{"compound": "CoNi2Pd", "space_group": "C2/m", "method": "PBE", "near-Fermi-level density of states (DOS, window half-width ≈ 0.2 eV) [states/eV per atom]": 1.265, "mean magnitude of the group velocity on the Fermi surface [10⁵ m/s]": 2.528, "spin polarization ratio near the Fermi energy [%]": -76.15, "largest atomic spin magnetic moment [μB]": 1.831}
{"compound": "titanium orthosilicate", "space_group": "Pmma", "method": "SevenNet-l3i5 (machine-learned potential)", "heat of formation [eV atom⁻¹]": -2.89}
{"compound": "FLiNP", "space_group": "R3m", "method": "LDA", "calculated Eg (direct) [eV]": 2.050}
{"compound": "ordered AlAs0.8Sb0.2", "space_group": "Cm", "method": "PBE+D3", "calculated Eg (direct) [eV]": 1.366}
{"compound": "wurtzite zinc monoselenide", "system": "+3% (0001) biaxial strain", "method": "Stillinger-Weber (force field)", "average volume per atom [Å^3/atom]": 23.6, "measured": "unstrained ZnSe (P63mc): volume 22.39 Å³/atom (diffraction)"}
{"compound": "Al4TeSeS2", "space_group": "P3m1", "method": "LDA", "me* [m_e]": 0.72}
{"compound": "BiSe3", "space_group": "R3m", "method": "PBE+D4", "heat of formation [eV atom⁻¹]": 0.06}
{"compound": "ordered Cd0.2Zn0.8S", "space_group": "I-4m2", "method": "MACE-MPA-0 (machine-learned potential)", "frequency of the lowest Γ-point optical mode (negative values denote imaginary frequencies) [cm-1]": 50.68}
{"compound": "CoGdNi4", "space_group": "Cmmm", "system": "+1.5% uniaxial deformation along [100], cell otherwise fixed", "method": "PET-OMat-S (machine-learned potential)", "strain energy per atom [meV per atom]": 1.933, "tension-positive uniaxial stress [GPa]": 2.968}
{"compound": "Ce3O8Zr", "space_group": "C2/m", "system": "-0.75% (100) biaxial strain", "method": "PBEsol", "unit-cell parameter a [Å]": 12.53, "b [Å]": 3.744, "cell parameter along the c axis [Å]": 6.463, "crystallographic density Dx [g/cm3]": 7.111, "mean nearest-neighbour distance [Å]": 2.255, "min. O–1NN distance [Å]": 2.192}
{"compound": "aluminum orthoniobate", "space_group": "P-4m2", "method": "PBEsol", "calculated E_gap [eV]": 2.23}
{"compound": "TaMoN2", "space_group": "P-6m2", "method": "WC", "near-Fermi-level density of states (DOS, window half-width ≈ 0.2 eV) [states/eV per atom]": 0.462, "mean magnitude of the group velocity on the Fermi surface [10⁵ m/s]": 4.723}
{"compound": "Co2NiSi6", "space_group": "P-3m1", "system": "at 16 GPa", "method": "r2SCAN", "calculated E_gap [eV]": 0.00}
{"compound": "Nb2Se3Te5W2", "space_group": "P3m1", "method": "rev-vdW-DF2", "crystallographic density Dx [g/cm3]": 8.152, "mean nearest-neighbour distance [Å]": 2.675, "unit-cell parameter a [Å]": 3.518, "cell parameter along the c axis [Å]": 27.15, "⟨d⟩ from the Nb site to its 6 NNs [Å]": 2.700}
{"compound": "PtInSn", "space_group": "F-43m", "method": "PBEsol", "near-Fermi-level density of states (DOS, window half-width ≈ 0.2 eV) [states/eV per atom]": 0.314, "mean magnitude of the group velocity on the Fermi surface [10⁵ m/s]": 10.54}
{"compound": "scandium orthoaluminate", "space_group": "Imma", "method": "rigid-ion Morse (force field)", "Debye temperature ΘD from the average sound velocity [K]": 747.8}
{"compound": "TiFe2Pd", "space_group": "P4mm", "method": "PBE", "magnetic moment [μB per atom]": 1.08}
{"compound": "La3Ti2N3O4", "space_group": "I-4m2", "method": "SevenNet-0 (machine-learned potential)", "average volume per atom [Å^3/atom]": 13.5}
{"compound": "Ag2AlCo", "space_group": "P3m1", "system": "uniaxial strain ε = +1.5% along [11-20]", "method": "PW91", "near-Fermi-level density of states (DOS, window half-width ≈ 0.2 eV) [states/eV per atom]": 0.622, "mean magnitude of the group velocity on the Fermi surface [10⁵ m/s]": 4.045, "spin polarization ratio near the Fermi energy [%]": -35.68, "largest atomic spin magnetic moment [μB]": 1.108}
{"compound": "MoO9W2", "space_group": "P-3m1", "system": "+1.6% uniaxial deformation along [0001], cell otherwise fixed", "method": "CHGNet 0.3.0 (machine-learned potential)", "strain energy per atom [meV per atom]": 2.985, "tension-positive uniaxial stress [GPa]": 4.147}
{"compound": "rhombohedral LaGaO3", "space_group": "R-3c", "system": "+1.5% uniaxial strain along [0001], other dimensions held", "method": "r²SCAN+D4", "me* [m_e]": 0.47}
{"compound": "Ir2NiSi6", "space_group": "I4/mmm", "method": "r2SCAN", "heat of formation [eV atom⁻¹]": -0.49}
{"compound": "GeSi5", "space_group": "P3m1", "method": "HSE06", "calculated E_gap [eV]": 1.16}
{"compound": "GeIrPtSi", "space_group": "P21/m", "system": "uniaxial strain ε = -3% along [010]", "method": "PBEsol", "near-Fermi-level density of states (DOS, window half-width ≈ 0.2 eV) [states/eV per atom]": 0.167, "strain energy per atom [meV per atom]": 8.411, "tension-positive uniaxial stress [GPa]": -5.782}